| Compound | Space group | Case | Functional | Result | measured |
|---|---|---|---|---|---|
| Mg2STe | R3m | +4.5% shear strain between [1-100] and [0001] | r2SCAN+SOC | strain-induced change in total energy 2.349 meV atom⁻¹; σ_shear 0.611 GPa | - |
| MgGeN2 | R-3m | - | r2SCAN0 | computed direct gap E_g,dir 5.365 eV | MgGeN2 (Pna21): band gap = 4.28 eV (film, optical transmittance) |